How well do first-principles methods describe UIrAl (P-62m)?

### Lattice constant a
| source | value | notes |
|---|---|---|
| PBEsol | 6.795 Å | calculated |
| lab | 6.958 Å | 295 K |

### Lattice constant c
| source | value | notes |
|---|---|---|
| PBEsol | 4.085 Å | calculated |
| lab | 4.014 Å | 295 K |

### Net moment
| source | value | notes |
|---|---|---|
| optPBE-vdW | 0.568 μB/atom | calculated |
| LDA | 0.459 μB/atom | calculated |
| r2SCAN+rVV10 | 0 μB/atom | calculated |
| r²SCAN | 0 μB/atom | calculated |
| N12 | 0.601 μB/atom | calculated |
| PBEsol+SOC | 0.419 μB/atom | calculated |
| HISS | 0.726 μB/atom | calculated |
| PBEsol | 0.546 μB/atom | calculated |
| HSEsol | 0.716 μB/atom | calculated |
| HSE06 | 0.721 μB/atom | calculated |
| lab | 0.32 μB/atom | at a low temperature, by magnetisation measurements, on a single crystal |